Simulation summary

monoclinic SnGeSe2 in Pm, monoclinic was studied in PBEsol0 (remark: doubtful: the step to a band edge, which was taken from another method's bands, may not hold here), where its calculated smallest direct gap equals 0.971 eV.
Within HSE06@PBE, lithium fluoride (LiF) (+0.5% strain applied along the [001] axis) is found to have a calculated smallest direct gap of 11.01 eV. In the lab, unstrained LiF (Fm-3m) shows a band gap of 14.0 eV.
Within HSE06@PBE, trigonal ZnMgO2 in P3m1, trigonal is found to have a calculated smallest direct gap of 3.395 eV. When ZnMgO2 (alloy, P63mc) is measured, the band gap is 4.5 eV (film).
Within HSE06@PBE, monoclinic ZrSi2N4 in Cc, monoclinic is found to have a calculated smallest direct gap of 3.255 eV.
Within HSE06, MgHgO2 in P3m1 is found to have a calculated smallest direct gap of 0.963 eV.
Within PBE, cubic bismuth scandium oxide (BiScO3) in Pm-3m, cubic (under 5 GPa) is found to have a calculated smallest direct gap of 1.098 eV.
rhombohedral ZnCdSe2 in R3m, rhombohedral ((0001) plane strained biaxially by +2%) was studied in HSE06@PBE, where its calculated smallest direct gap equals 1.580 eV. In experiments on unstrained ZnCdSe2 (alloy, F-43m), the band gap is 2.1 eV (experimental value quoted from Adachi's 2009 compilation).
rhombohedral diindium trioxide (In2O3) in R3m, rhombohedral was studied in PBE+D3, where its calculated smallest direct gap equals 0.715 eV. Experiment gives In2O3 (Ia-3) a band gap of 2.6 eV.
Within HSE06@PBE, HfSn3O8 in Cmmm (at 1.5 GPa) is found to have a calculated smallest direct gap of 2.655 eV.
Within PBEsol, half-Heusler BiFeNb is found to have a calculated smallest direct gap of 1.312 eV.
Within PBEsol0, wurtzite InN in P63mc is found to have a calculated smallest direct gap of 1.140 eV. Experiment gives InN (P63mc) a band gap of 0.7 eV (photoluminescence).
Within PBE0@PBE, HgMgS2 in P3m1 (-2% uniaxial strain along [0001]) is found to have a calculated smallest direct gap of 2.367 eV.
Within rVV10, rhombohedral GeScSbTe4 in R3m, rhombohedral is found to have a calculated smallest direct gap of 0.190 eV.
Within PW91, rhombohedral PbB2SiO6 in R-3, rhombohedral (keeping the PbB2GeO6 lattice) is found to have a calculated smallest direct gap of 4.544 eV.
cubic In3AlAs4 in P-43m, cubic (keeping the AlIn3P4 lattice) was studied in r²SCANh, where its calculated smallest direct gap equals 1.736 eV.
Within PBE0@PBE, rhombohedral GaAlIn2O6 in R3, rhombohedral ((0001) plane strained biaxially by -2%) is found to have a calculated smallest direct gap of 4.423 eV.